Simulation summary

At the r²SCAN level, Ni3AuIn2 (space group P6/mmm, no. 191) (-2.4% biaxial strain in the (0001) plane) shows a strain perpendicular to the (0001) plane of 1.633 %.

According to r²SCAN+rVV10, Ba2Ti2SnO8 (space group C2/m) (remark: doubtful) has a CBM effective mass of 2.65 mₑ.

According to DD-RSH-CAM+SOC, ScAgS2 (space group P3m1, no. 156) has a theoretical energy gap of 3.01 eV.

At the HSE level, Ru2SiGe (space group P21) shows a theoretical smallest valence-to-conduction band gap at the same k-point of 0.772 eV. Experiment gives RuSi0.5Ge0.5 (alloy, P213) a band gap of 0.2 eV (electrical transport).

According to LDA, Mn2GeSe4 (space group I-42m, no. 121) (-2.4% uniaxial strain along [001]) has a net magnetic moment μ of 0.00 μB per atom.

At the HSE level, W6AgSe8 (space group R-3) shows a formation enthalpy of -0.32 eV per atom.

At the SevenNet-l3i5 (machine-learned potential) level, Ca4Ag3Ge (space group R-3m) (+1.6% uniaxial strain along [11-20]) shows an atomic volume of 25.6 Å3/atom.

At the GGA-PBEsol level, RuAl3Co2 (space group P3m1) shows a near-Fermi-level density of states (DOS, window half-width ≈ 0.2 eV) of 0.964 states/eV per atom, a spin polarisation near the Fermi level of -24.03 % and a maximum spin magnetic moment on a single atom of 1.663 μ_B.

According to GGA-PBEsol, CeIrCoSi2 (space group F222, no. 22) has a crystallographic density D_x of 9.493 g/cm3, a mean nearest-neighbor separation of 2.451 Å, a unit-cell parameter a of 5.608 Å, a unit-cell parameter b of 9.871 Å and a lattice parameter c of 16.97 Å.

According to SCAN, Mn2NiZnC (space group P4/mmm, no. 123) has a theoretical energy gap of 0.00 eV.

At the GGA-PBEsol level, Ti2Fe2In (space group P4/mbm) shows a net magnetic moment μ of 0.50 μB per atom.

At the GGA-PBEsol level, Si5C2Sn3 (space group Cm) (+2% uniaxial strain along [010], other dimensions held) shows a theoretical energy gap of 0.00 eV.

According to HLE17, C4H12I4N2 (space group P-1, no. 2) (remark: doubtful) has a CBM effective mass of 2.57 mₑ.

At the PET-OMat-S (machine-learned potential) level, SrCu2O3 (space group Pmmn, no. 59) shows an atomic volume of 13.7 Å3/atom.

According to PET-OMat-S (machine-learned potential), VGe (space group P213, no. 198) has a Voigt–Reuss–Hill shear modulus of 62.18 GPa, a VRH-averaged elastic modulus E of 163.7 GPa, a stiffness matrix element C11 of 260.1 GPa, a stiffness matrix element C12 of 92.97 GPa, a stiffness matrix element C44 of 50.94 GPa and a ν (Hill average) of 0.317.

At the HSE level, Y3P2 (space group R-3m, no. 166) shows a lowest optical phonon frequency at Γ (imaginary shown as negative) of 84.01 1/cm.

At the GGA-PBEsol level, Pd2CuSn4 (space group C2/m, no. 12) shows a near-Fermi-level density of states (DOS, window half-width ≈ 0.2 eV) of 0.328 states/eV per atom.

According to PET-OMat-S (machine-learned potential), Cr3Co (space group Pm-3n) has an isotropic aggregate V_P of 6.763 km/s, a polycrystalline transverse sound velocity of 3.640 km/s and a Debye temperature (elastic) of 540.1 K.

At the r²SCAN level, YCuPb (space group P63/mmc, no. 194) shows a formation enthalpy of -0.47 eV per atom.

According to GGA-PBEsol, V5Ir4Pd (space group P4/mmm, no. 123) has a formation enthalpy of -0.46 eV per atom.

At the LDA level, Ru3Ga2B2 (space group Cmmm) (remark: doubtful: it includes the strain energy of another functional's geometry) shows a formation enthalpy of -0.24 eV per atom.

According to LDA, Sc3Si (space group Pm-3m, no. 221) has a near-Fermi-level density of states (DOS, window half-width ≈ 0.4 eV) of 1.399 states/eV per atom.

According to mBJ, Zn2Hg2SSe3 (space group R3m, no. 160) has a m_h* (harmonic average over directions) of 0.336 mₑ.

At the HSE level, Ti2W10Al3Cu (space group Fmm2, no. 42) (+4.5% biaxial strain in the (001) plane) shows a theoretical energy gap of 0.00 eV.